{"compound": "ordered Sn₀.₅Si₀.₂₅Ge₀.₂₅", "space_group": "P4̄m2, #115", "method": "r²SCAN", "remark": "doubtful: it includes the strain energy of another functional's geometry", "E_mix (ref. SiGe₃ and Sn₃Si, both P4̄m2) [meV atom⁻¹]": 14.37}
{"compound": "PbSn₂Si", "space_group": "P2₁/m, #11", "system": "Ga(Pb), substituted fraction x = 1/8", "method": "r²SCAN", "density of states within about 0.4 eV of the Fermi energy [states/eV per atom]": 0.172}
{"compound": "Si₇C", "space_group": "P4̄3m, #215", "system": "B(C), substituted fraction x = 1/4", "method": "GGA-PBE", "energy of substitution [eV]": -0.74}
{"compound": "ZrSSe", "space_group": "R3m, #160", "system": "two-dimensional structure, 3-layer stack", "method": "LDA (VWN)", "calculated Eg^dir [eV]": 0.830}
{"compound": "Al₃N₂As", "space_group": "P3m1, #156", "system": "(112̄0)-oriented surface, 8.2 Å thick", "method": "GGA-PBE", "CBM depth below vacuum [eV]": 3.93}
{"compound": "ordered Mg₀.₂Zn₀.₈Te", "space_group": "R3m, #160", "method": "GGA-PBEsol", "ΔHf [eV atom⁻¹]": -0.47}
{"compound": "hexagonal NiSe", "space_group": "P6₃/mmc, #194", "method": "r²SCAN", "density of states within about 0.2 eV of the Fermi energy [states/eV per atom]": 0.613, "mean magnitude of the group velocity on the Fermi surface [10⁵ m/s]": 4.333}
{"compound": "Ge4TeSe3", "system": "sheet", "method": "PET-OMat-S (machine-learned potential)", "mixing energy relative to isostructural GeSe and GeTe sheets [meV atom⁻¹]": 8.637}
{"compound": "ordered Cd₀.₅Hg₀.₅Se", "space_group": "P3m1, #156", "method": "revPBE", "remark": "doubtful: it includes the strain energy of another functional's geometry", "ΔHf [eV atom⁻¹]": -0.45}
{"compound": "Mg2Ir4GaSb", "space_group": "R-3m", "system": "neutral Mg-on-Sb antisite, 32-atom cell, from the pure elements", "method": "PET-OMat-S (machine-learned potential)", "E_form [eV]": -1.55}
{"compound": "ordered MgCl₁.₅Br₀.₅", "space_group": "P6̄m2, #187", "system": "(112̄0)-oriented surface, 4.3 Å thick", "method": "HSE03", "calculated Eg^dir [eV]": 4.658}
{"compound": "rock-salt BaS", "system": "(110)-oriented surface, 20.2 Å thick", "method": "GGA-PBE", "remark": "doubtful: it includes the strain energy of another functional's geometry", "surface energy [J m⁻²]": 0.66}
{"compound": "MnZrSr₂O₆", "space_group": "P4/mmm, #123", "method": "r²SCAN", "remark": "not the ground state", "calculated band-gap energy [eV]": 0.35}
{"compound": "wurtzite MgTe", "space_group": "P63mc", "system": "neutral Te vacancy, 36-atom cell, Te-rich", "method": "rSCAN", "remark": "doubtful: it includes the strain energy of another functional's geometry", "E_form [eV]": 4.07}
{"compound": "Cr₂MnO₄", "space_group": "I4₁md, #109", "system": "P(O) (site 1 of 2), substituted fraction x = 1/16", "method": "r²SCAN+rVV10", "calculated largest spacing between adjacent energy levels near the Fermi level [eV]": 0.519, "calculated energy separation between the highest filled and lowest empty states [eV]": 0.283, "expt.": "undoped Cr2MnO4 (Fd-3m): band gap 2.5 eV (single crystal, 10 K, optical conductivity onset from reflectivity)"}
{"compound": "In₃P₂As", "space_group": "Imm2, #44", "system": "(100)-oriented surface, 8.3 Å thick", "method": "HSE06@PBE", "calculated band-gap energy [eV]": 1.84}
{"compound": "Zn₂MgTe₃", "system": "slab cut parallel to the (100) plane, approximately 11 Å thick, {110} in cubic notation, with selenium replacing the outermost tellurium", "method": "HSE", "calculated Eg^dir [eV]": 2.479}
{"compound": "Nb2MoReS8", "space_group": "Pmm2", "method": "r²SCAN+rVV10", "ΔHf [eV atom⁻¹]": -1.02}
{"compound": "MoGeSi", "space_group": "Cmcm, #63", "method": "MACE-MPA-0 (machine-learned potential)", "bulk modulus B [GPa]": 189}
{"compound": "HfZrSe4", "system": "sheet", "method": "HSE03", "calculated largest spacing between adjacent energy levels near the Fermi level [eV]": 1.144, "calculated energy separation between the highest filled and lowest empty states [eV]": 1.144}
{"compound": "PdK₂F₄", "space_group": "I4/mmm, #139", "method": "GGA-PBEsol", "mean atomic volume [Å^3/atom]": 16.9}
{"compound": "6H-ZnS", "system": "(101̄0)-oriented surface, 7.6 Å thick", "method": "GGA-PBEsol", "CBM depth below vacuum [eV]": 4.14, "expt.": "ZnS (phase not stated): electron affinity 3.9 eV (300 K)"}
{"compound": "orthorhombic PtSi", "space_group": "Pnma", "system": "(001) surface, 5.9 Å film", "method": "MACE-MPA-0 (machine-learned potential)", "surface energy [J m⁻²]": 1.28}
{"compound": "GeO", "space_group": "P4/nmm", "system": "sheet, 2 layers", "method": "HSE06@PBE", "calculated band-gap energy [eV]": 2.26}
{"compound": "CrSi2-type TaGe₂", "system": "(0001)-oriented surface, 6.7 Å thick", "method": "GGA-PBEsol", "density of states within about 0.2 eV of the Fermi energy [states/eV per atom]": 0.677}
{"compound": "MnBa₂O₃", "space_group": "C2/c, #15", "system": "neutral v(Ba) (site 1 of 2), 24-atom simulation cell", "method": "PBEsol+U", "remark": "not the ground state", "M_tot per cell [μ_B]": 18, "largest local spin magnetic moment μ_spin [μ_B]": 4.430}
{"compound": "In2Al2SiO8", "space_group": "C2/m", "method": "GGA-PBE", "electron effective mass m* [mₑ]": 0.32}
{"compound": "NiAs-type MnSb", "method": "GGA-PBE", "lattice constant a [Å]": 4.096, "c lattice constant [Å]": 5.594, "density [g cm⁻³]": 7.221, "⟨dNN⟩ [Å]": 2.747, "average distance from Sb to its 6 nearest neighbors [Å]": 2.747, "expt.": "a = 4.12, c = 5.78 Å (NiAs type, composition may deviate from nominal), density 6.9 g/cm³ (hexagonal, 298 K)"}
{"compound": "ordered Ge₀.₅Si₀.₅O₂", "space_group": "P2₁, #4", "method": "HSE06@PBE", "calculated band-gap energy [eV]": 6.46}
{"compound": "InAlSc₄N₆", "space_group": "C2/m, #12", "system": "(010)-oriented surface, 9.4 Å thick", "method": "HSEsol", "calculated Eg^dir [eV]": 1.982}
{"compound": "L12 Ni₃Fe", "space_group": "Pm3̄m, #221", "method": "GGA-PBEsol", "ΔHf [eV atom⁻¹]": -0.09}
{"compound": "Sb3As5O12", "space_group": "P1", "method": "B3LYP", "calculated band-gap energy [eV]": 4.80}